Computed values

crystal  symmetry  theory  remark  result  lab value
ilmenite-type MnO3Sn  R-3  HSE06  -  theoretical minimum direct energy gap 2.46 eV; theoretical energy gap including spin-orbit interaction 2.40 eV  -
Au3AsS4  Pmn21  HSE06  -  theoretical minimum direct energy gap 2.30 eV; theoretical energy gap including spin-orbit interaction 2.13 eV; calculated density 6.17 g/cm³; decomposition energy ΔE_d (compound minus competing phases) 179 meV/atom  -
triclinic Al3N5Sr3  P-1  HSE06  -  theoretical minimum direct energy gap 3.55 eV  -
trigonal Br6Li2Re  P-31m  HSE06  -  theoretical minimum direct energy gap 2.71 eV  -
scheelite-type HoO4V  -  HSE06  4f levels left out  theoretical minimum direct energy gap 4.31 eV  HoO4V (I41/amd): band gap = 3.79 eV (optical absorption)
orthorhombic CN4Sr4  Pnma  HSE06  -  theoretical minimum direct energy gap 2.27 eV  -
cryolite-type Na3CuF6  P21/c  r2SCAN+U+rVV10  -  theoretical minimum direct energy gap 2.93 eV  -
triclinic B2CaO8Si2  P-1  HSE06  -  theoretical minimum direct energy gap 8.40 eV  -